DFT-LDA predicts that 4H-Ge in P6₃/mmc has a V/N of 22.3 Å³/atom. In experiments on Ge (Fd-3m), the volume is 22.63 Å³/atom (diffraction). PET-OMAD-S (machine-learned potential) gives ordered ZnS₀.₅Te₀.₅ in P3m1 a V/N of 23.5 Å³/atom. EAM (force field) predicts that Ni2Cu3Al2 in R3m (-2% biaxial strain in the (0001) plane) (remark: doubtful: it relaxed to a cell whose proportions differ from the given one's by over 8%) has a V/N of 12.5 Å³/atom. DFT (PBEsol) predicts that NbNO in I41md (+1.5% biaxial strain in the (001) plane) has a V/N of 13.0 Å³/atom. As measured, unstrained NbNO (P21/c) has a volume of 10.65 Å³/atom (diffraction). DFT (PBE) gives InBN₂ in P4̄m2 a V/N of 10.2 Å³/atom. PBE+D3(BJ)+U predicts that MgCdZn2S4 in P3m1 (-1.5% uniaxial strain along [11-20]) has a V/N of 20.9 Å³/atom. MACE-MPA-0 (machine-learned potential) predicts that ordered Hf₁.₅Ti₀.₅NbN₃ in P3̄m1 has a V/N of 11.1 Å³/atom. MS2 gives Cd2SeTe in Amm2 a V/N of 26.7 Å³/atom. DFT (PBE) gives Cu₂In₂Bi in P3m1 a V/N of 22.1 Å³/atom. DFT (PBEsol) predicts that WMoN2 in P-3m1 (+1% biaxial strain in the (0001) plane) has a V/N of 10.0 Å³/atom. rev-vdW-DF2 predicts that GeGa2Sb2Te7 in P-3m1 has a V/N of 29.0 Å³/atom. GFN1-xTB (tight binding) predicts that ordered Ga₀.₇₅Al₀.₂₅Sb₀.₁₂₅As₀.₈₇₅ in P3m1 has a V/N of 24.0 Å³/atom.